DFT results

We ran PBEsol on bismuth tantalate [No. 65] (in the BiVO4 lattice) and found that its mean NN distance is 1.983 Å and its ⟨d⟩ from the Ta site to its 6 NNs is 1.962 Å.
We ran PBE+D3(BJ) on NaIn [No. 227] and found that its lowest zone-center optical phonon frequency (negative if imaginary) is 107.0 cm-1.
When Co2Rh [No. 164] is calculated with PBE, the cell volume per atom is 12.2 Å3/atom.
We ran PBE on W5GeSi9 [No. 42] (-2.4% axial strain in the [010] direction) and found that its cell volume per atom is 13.6 Å3/atom.
We ran CHGNet 0.3.0 (machine-learned potential) on tetragonal NaNbO3 [P4/mbm] (+2% biaxial strain in the (110) plane, other dimensions held) and found that its E_strained − E_unstrained is 11.46 meV/atom and its average of the two in-plane principal stresses (tension taken as positive) is 7.202 GPa.
When simple cubic antimony (pressure: 1 GPa) is calculated with RPBE, the cell volume per atom is 30.2 Å3/atom. Experimentally, Sb (Pm-3m) at ambient pressure has a volume of 31.55 Å³/atom (diffraction).
When Ta [Im-3m] is calculated with PBEsol, the cell volume per atom is 17.7 Å3/atom. Experiment gives it a volume of 18.01 Å³/atom (diffraction).
When Cs2CuScCl6 [P-3m1] (-1% biaxial strain in the (11-20) plane) is calculated with PBEsol, the cell volume per atom is 26.5 Å3/atom.
When Ti2V2Si3Pd [Pmmm] is calculated with r²SCAN+rVV10 (remark: doubtful: it includes the strain energy of another functional's geometry), the E_form is -0.50 eV/atom.
We ran rev-vdW-DF2 on PbBrI [P3m1] (-0.8% biaxial strain in the (0001) plane) and found that its a-axis length is 4.459 Å, its c-axis length is 6.697 Å, its density is 5.962 g/cc, its mean NN distance is 3.121 Å, its min. Pb–1NN distance is 3.066 Å and its distance from lead to the furthest atom in its first coordination sphere is 3.233 Å.
When SnSi4C3Ge2 [R3m] (at 8 GPa) is calculated with PBE, the DOS within ~0.2 eV of E_F is 0.137 states/eV per atom.
When GeBiGaSe4 [No. 119] is calculated with HSE06, the calculated bandgap is 0.00 eV.
When SrNb2C2 [No. 10] ((010) plane strained biaxially by -1%) is calculated with SevenNet-l3i5 (machine-learned potential), the E_strained − E_unstrained is 2.744 meV/atom and the average of the two in-plane principal stresses (tension taken as positive) is -2.483 GPa.
When WMoO5 [No. 107] is calculated with optB88-vdW, the E_form is -2.07 eV/atom.
When CrTi3ZrN5 [No. 107] ((001) plane strained biaxially by -2.4%) is calculated with HSE06, the highest spin magnetic moment among all atomic sites is 2.140 μB.
When Y3In2AlN6 [No. 99] is calculated with revPBE (remark: doubtful: it includes the strain energy of another functional's geometry), the E_form is -0.69 eV/atom.